First-principles data

When Cu2InScSe3S (space group P1) is calculated with SevenNet-0 (machine-learned potential), the mean atomic volume is 24 Å³/atom.
We ran PBEsol on Rb2CsIrO6 (space group Fm-3m) and found that its mean atomic volume is 20 Å³/atom.
We ran r2SCAN+D3(BJ) on Sb2Se2Te (space group R-3m) (ε_[11-20] = -3%, uniaxial) and found that its mean atomic volume is 28 Å³/atom. Measurements on unstrained Sb2Se2Te (R3m) find a volume of 28.79 Å³/atom (diffraction).
When TiTaW6 (space group Amm2) is calculated with EAM (force field), the mean atomic volume is 16 Å³/atom.
We ran GFN1-xTB (tight binding) on B4P2AsSb (space group R3m) (at 6 GPa) and found that its mean atomic volume is 13 Å³/atom.
When KAlSiO4 (space group I-4) is calculated with r2SCAN+D4, the mean atomic volume is 15 Å³/atom. In experiments on KAlSiO4 (P63), the volume is 14.35 Å³/atom (diffraction).
When RhPd (space group P4/mmm) is calculated with r²SCAN, the mean atomic volume is 14 Å³/atom.
We ran rVV10 on HfTi2Te6 (space group P-31m) (-2% biaxial strain in the (0001) plane) and found that its mean atomic volume is 28 Å³/atom.
When CsVTe2 (space group C2/c) is calculated with r2SCAN+rVV10, the mean atomic volume is 39 Å³/atom.
When Li2YO6I (space group R-3) is calculated with mBEEF, the mean atomic volume is 12 Å³/atom.
When InGeTe2 (space group R-3m) (ε_[1-100] = +0.5%, uniaxial) is calculated with PBEsol, the mean atomic volume is 27 Å³/atom.
When Hf2N (space group P42/mnm) is calculated with HSE06, the mean atomic volume is 15 Å³/atom.
We ran HSE06 on CoGe2 (space group Fm-3m) and found that its mean atomic volume is 14 Å³/atom.
When RbAu5 (space group P6/mmm) is calculated with BEEF-vdW, the mean atomic volume is 24 Å³/atom. Measurements on it find a volume of 21.29 Å³/atom (diffraction).
When Ba2GaAl (space group R3m) (+4.5% biaxial strain in the (0001) plane) is calculated with PBEsol, the mean atomic volume is 41 Å³/atom.
We ran r²SCAN on TaNb5AsSb5 (space group Imm2) and found that its mean atomic volume is 21 Å³/atom.